SrS3 (strontium trisulfide) (space group Aea2, No. 41) / DFT-r2SCAN / V/N 25 Å³ per atom
K2Mn2C12O12·2H2O (space group P21/c) / DFT-r2SCAN / V/N 11 Å³ per atom
W3Si4 (space group I4/mmm, No. 139) / r2SCAN+rVV10 / V/N 14 Å³ per atom
RhSb16Si16Te47 (space group P1) / r2SCAN+rVV10 / V/N 32 Å³ per atom
In7TlAg5 (space group Imm2, No. 44) / DFT-r2SCAN / V/N 22 Å³ per atom
Ti4VO8 (space group P1) / r2SCAN+U / V/N 11 Å³ per atom
L10 ZnPt (space group P4/mmm, No. 123) / DFT-r2SCAN / V/N 14 Å³ per atom; vs experimental value: volume 14.40 Å³/atom (diffraction)
OsRe2Ti3Si3 (space group Amm2, No. 38) / DFT-r2SCAN / V/N 14 Å³ per atom
InRb2Ge4As7 (space group Pmn21, No. 31) / r2SCAN+rVV10 / V/N 28 Å³ per atom
V20Si3C8Cl (space group P422), no spin / DFT-r2SCAN / V/N 11 Å³ per atom
Sn2Sc2O7 (space group Pmmn, No. 59) / r2SCAN+rVV10 / V/N 11 Å³ per atom
FeCeSi (space group P4/nmm, No. 129) / DFT-r2SCAN / V/N 19 Å³ per atom
CdAl5 (space group P6/mmm) / r2SCAN+rVV10 / V/N 19 Å³ per atom
NiGeO3 (space group C2/c, No. 15) / r2SCAN+U+rVV10 / V/N 11 Å³ per atom
Cd3Cs2Te4 (space group Ibam, No. 72) / r2SCAN+rVV10 / V/N 38 Å³ per atom; vs experimental value: volume 37.08 Å³/atom (diffraction)
LiMg24Ni7O32 (space group P4/mmm) / r2SCAN+U / V/N 9 Å³ per atom
Mn5Fe3 (space group Cmmm) / DFT-r2SCAN / V/N 13 Å³ per atom
Ge2P2S6 (space group Pc) / r2SCAN+rVV10 / V/N 23 Å³ per atom
Cu3Th (space group Cmcm, No. 63) / DFT-r2SCAN / V/N 17 Å³ per atom
Ti6PrSb7O24 (space group P1, No. 1) / DFT-r2SCAN / V/N 13 Å³ per atom
CuLa16Si11 (space group P-4, No. 81) / DFT-r2SCAN / V/N 29 Å³ per atom
SnZr2 (space group I4/mmm, No. 139) / DFT-r2SCAN / V/N 23 Å³ per atom
V5Sr3O12 (space group Ia-3d, No. 230) / DFT-r2SCAN / V/N 13 Å³ per atom
Al2Cu2Se3S (space group C2, No. 5) / r2SCAN+rVV10 / V/N 20 Å³ per atom